Simulation summary

crystal, symmetry, system, lab value, method, remark, result
VWTi2C4, R-3m, -, -, RPA@r2SCAN, -, energy of formation -0.60 eV/atom
In2ZrHf3C2, #156, -, -, DFT-PBEsol, -, density of states within about 0.4 eV of the Fermi level 0.301 states/eV per atom
Al4SiC4, P63mc, "+2% uniaxial strain along [0001], other dimensions held", "unstrained Al4SiC4 (hexagonal wurtzite-type Al4SiC4, P63mc): smallest direct gap 3.2 eV (phase modulated spectroscopic ellipsometry)", hybrid DFT (HSE06), -, "computed smallest direct gap 2.699 eV; energy relative to the unstrained cell 5.384 meV/atom; uniaxial stress, positive in tension 7.572 GPa"
PbK2I4, #74, -, -, DFT-PBEsol, -, energy of formation -1.18 eV/atom
L10 FeNi, -, uniaxial [100] strain of +1.5%, -, EAM (force field), not the ground state, "energy relative to the unstrained cell 1.498 meV/atom; uniaxial stress, positive in tension 2.908 GPa"
Sc5Sb, #65, P = 0.5 GPa, -, DFT (r2SCAN), -, longest distance from Sb to its first shell of neighbours 3.300 Å; change in volume -0.763 %
Cs2SrSe2O8, R-3m, -, -, DFT (r2SCAN), -, energy of formation -1.71 eV/atom
tetragonal TiCaO3 perovskite, -, -, "TiCaO3 (orthorhombic perovskite, Pnma): smallest direct gap 3.5 eV (Gamma-Gamma, approximate)", PBE0, -, computed smallest direct gap 4.583 eV
NaInHfF6, P312, -, -, WC, -, hole mass (harmonic mean over directions) 1.628 m_e
SnZrPb2O6, #25, -, -, hybrid DFT (HSE06), -, longest distance from Sn to its first shell of neighbours 2.107 Å
Ag10Te4SeS, C2, at 4.5 GPa, -, DFT-PBEsol, -, volume 21.8 Å³/atom
Y2Se3, P-3m1, +1.5% shear strain between [1-100] and [0001], -, DFT-PBEsol, -, onset of strong absorption (10 per μm) 2.145 eV; reflectance at 589 nm 33.90 %; refractive index at 589 nm 3.733; extinction coefficient at 589 nm 0.435; refractive index at 193 nm 1.586; extinction coefficient at 193 nm 2.207
TiSiO4, #88, uniaxial [110] strain of +3%, -, DFT (r2SCAN), doubtful, hole mass (harmonic mean over directions) 1.429 m_e
SiGeS4, #82, -, -, hybrid DFT (HSE06), -, computed band gap 3.71 eV
Heusler SnCuNi2, -, under biaxial strain of -1% in the (111) plane, -, DFT-PBEsol, -, "density of states within about 0.2 eV of the Fermi level 0.529 states/eV per atom; mean Fermi velocity 6.286 10⁵ m/s; energy relative to the unstrained cell 2.676 meV/atom; mean in-plane stress, positive in tension -3.416 GPa"
ZnHg2MgS4, #160, -, -, DFT-PBEsol, without LO-TO splitting, top optical phonon 364 cm-1